DFT results

CsPbI3 (Pm-3m, no. 221), fixed CsPbBr3 cell; r2SCAN+D3(BJ); average electron effective mass 0.09 m₀
Pt2CoNi (I-4m2); PBEsol; ρ 16.32 g/cm³; ⟨d_NN⟩ 2.608 Å; lattice constant a 3.689 Å; unit-cell parameter c 7.593 Å; average distance from the Pt site to its 12 nearest neighbors 2.634 Å
NbTi3Si4 (Pmmm, no. 47), +1.5% isotropic strain within the (001) plane; PBE; density of electronic states g(E) within roughly 0.2 eV on either side of the Fermi level 0.614 states/eV per atom
Pd (Fm-3m); LAK; second-order elastic constant C44 45.76 GPa [experiment: C44 71.7 GPa (single crystal)]
SmY (P6_3/mmc, no. 194); PBEsol (remark: not the ground state); average volume per atom 32.2 Å³/atom
As2FeGaO6 (R3, no. 146), fixed Sb2FeGaO6 cell; revPBE; highest spin magnetic moment among all atomic sites 3.941 Bohr magnetons
ZrGeSi4N8 (Pm, no. 6); PBEsol; ρ 3.909 g/cm³; ⟨d_NN⟩ 1.762 Å; lattice constant a 7.859 Å; lattice parameter b 3.010 Å; unit-cell parameter c 7.887 Å; lattice angle β of the conventional cell 117.9 °
As2STe2 (R3m, no. 160); GLLB-SC; hole eff. mass (directional harmonic avg.) 0.050 m₀
ordered WS0.75Se1.25 (P3m1, no. 156), -2% isotropic strain within the (0001) plane; rev-vdW-DF2; average electron effective mass 0.46 m₀
ordered GaP0.5As0.5 (P3m1, no. 156); PBE+D3(BJ); average volume per atom 21.9 Å³/atom
Tl3BrI2 (P4/mmm, no. 123); PBE (remark: without LO-TO splitting); highest-frequency Γ mode without LO–TO splitting 88 cm-1
AuInPtSn (F-43m, no. 216); rev-vdW-DF2 (remark: doubtful: it includes the strain energy of another functional's geometry); ΔE_f -0.07 eV per atom
La2ZnTi3O10 (I-4m2), +1% biaxial strain in the (001) plane, other dimensions held; PBE; E_strain 2.661 meV per atom; average in-plane stress (σ_xx + σ_yy)/2 (tensile > 0) 3.658 GPa
KLiPdBr4 (Pmmm, no. 47); PW91+SOC; theoretical energy gap 0.87 eV
SnO (Pmn2_1, no. 31); rVV10; average volume per atom 19.6 Å³/atom [experiment: SnO (P4/nmm): volume 17.48 Å³/atom (diffraction)]
MoS2, two-dimensional crystal, under an in-plane biaxial strain of +1.5%; PBE (remark: without LO-TO splitting); highest-frequency Γ mode without LO–TO splitting 451 cm-1
defect chalcopyrite HgGa2S4 (I-4, no. 82); PBEsol (remark: without LO-TO splitting); highest-frequency Γ mode without LO–TO splitting 359 cm-1
MnFe2Co2Ni7 (P-4m2, no. 115); vdW-DF-cx; ΔE_f -0.05 eV per atom
rutile HfO2 (P42/mnm), +1.5% biaxial strain in the (001) plane; HSE06@PBE; theoretical direct gap E_g,dir 5.602 eV [experiment: unstrained HfO2 (monoclinic, P21/c): smallest direct gap 5.61 eV (powder, 300 K, diffuse reflectance)]
InAl2P3 (P3m1, no. 156); r²SCAN; theoretical energy gap 1.58 eV
ordered W0.5Mo0.5Se2 (P-3m1, no. 164), +4.5% isotropic strain within the (0001) plane; PET-OMAD-S+D3(BJ) (machine-learned potential); E_strain 53.57 meV per atom; average in-plane stress (σ_xx + σ_yy)/2 (tensile > 0) 9.493 GPa
HgZnSe2 (P3m1); PBE; lattice constant a 4.222 Å; unit-cell parameter c 7.003 Å; ρ 6.510 g/cm³; ⟨d_NN⟩ 2.546 Å
ordered Ba0.5Ca0.5H2 (Pmn2_1, no. 31); PET-OMat-S (machine-learned potential); bulk modulus B 32 GPa
SiC (P-6m2, no. 187); rev-vdW-DF2; bulk modulus B 94 GPa [experiment: SiC (cubic, F-43m): bulk modulus 225 GPa]